Computed values

At the DFT-HSE06 level, hexagonal diamond Si in P6_3/mmc, hexagonal shows a calculated energy band gap of 1.09 eV. In the lab, it shows a band gap of 1.2 eV (4-layer polytype, optical transmission).
At the DFT-r2SCAN level, AgCu3O2 in Cmce (+2% biaxial strain in the (001) plane) shows an electron effective mass of 1.47 m₀.